Calculated properties

GGA-PBEsol predicts that Rh2Ga2Ge (P-3m1) has a volume of 15 Å³ per atom.

MACE-MPA-0+D3(BJ) (machine-learned potential) predicts that In$_{6}$Ga$_{2}$Te$_{5}$SeS$_{2}$ (Cm) has a volume of 31 Å³ per atom.

HSE predicts that CoPdZrSi$_{2}$ (F222) has a volume of 14 Å³ per atom.

PET-OMat-S (machine-learned potential) gives La$_{4}$PdPt$_{3}$Ge$_{4}$N$_{4}$ (I$\bar{4}$2m) a volume of 18 Å³ per atom.

GGA-PBEsol predicts that L21 MnRu$_{2}$Ga (remark: not the ground state) has a volume of 13 Å³ per atom.

PET-MAD-S 1.6 (machine-learned potential) predicts that BaGa$_{2}$Ge$_{2}$ (Cmcm) has a volume of 24 Å³ per atom.

PET-MAD-S 1.6 (machine-learned potential) gives CaAuP (P6$_{3}$/mmc) a volume of 21 Å³ per atom. As measured, it has a volume of 20.47 Å³/atom (diffraction).

MACE-MPA-0 (machine-learned potential) predicts that Mg2Cd2S2TeSe (Pm) has a volume of 28 Å³ per atom.

GGA-PBEsol gives Ba$_{2}$Si$_{3}$ (Cmcm) a volume of 26 Å³ per atom.

r²SCAN predicts that Cs$_{2}$AgAs (Cmcm) has a volume of 37 Å³ per atom.

GGA-PBEsol gives RbPt$_{2}$S$_{3}$ (R$\bar{3}$m) a volume of 24 Å³ per atom.

r²SCAN predicts that Sc2Co2Si (C2/c) has a volume of 15 Å³ per atom.

MACE-MPA-0 (machine-learned potential) predicts that La$_{3}$O$_{8}$ (P$\bar{3}$1m) has a volume of 18 Å³ per atom.

r²SCAN+rVV10 predicts that W$_{2}$Sn$_{2}$TeS$_{7}$ (P1) has a volume of 22 Å³ per atom.

r²SCAN gives Pb4MgSe4S (I4) a volume of 28 Å³ per atom.

PET-OMat-S (machine-learned potential) gives CsK$_{3}$In$_{6}$ (I4mm) a volume of 40 Å³ per atom.

GGA-PBEsol predicts that Au$_{3}$Ag (P$\bar{6}$m2) has a volume of 17 Å³ per atom.

r²SCAN gives In$_{2}$AlPAs$_{2}$ (I$\bar{4}$m2) a volume of 26 Å³ per atom.

GGA-PBEsol gives Bi$_{2}$SOTe (I$\bar{4}$m2) a volume of 23 Å³ per atom.

MACE-MPA-0 (machine-learned potential) gives Pd$_{7}$Au$_{5}$ (C2/m) a volume of 17 Å³ per atom.

r²SCAN+D3(BJ)-ATM predicts that Pt$_{2}$PTe$_{3}$ (P$\bar{3}$m1) has a volume of 23 Å³ per atom.

r²SCAN gives HfCrN (P4/nmm) a volume of 12 Å³ per atom.

GGA-PBEsol gives TaRuO$_{4}$ (I4$_{1}$md) (remark: doubtful) a volume of 11 Å³ per atom.

HISS predicts that ZrSi$_{2}$ (P2$_{1}$/m) has a volume of 16 Å³ per atom. In the lab, ZrSi2 (Cmcm) shows a volume of 16.71 Å³/atom (diffraction).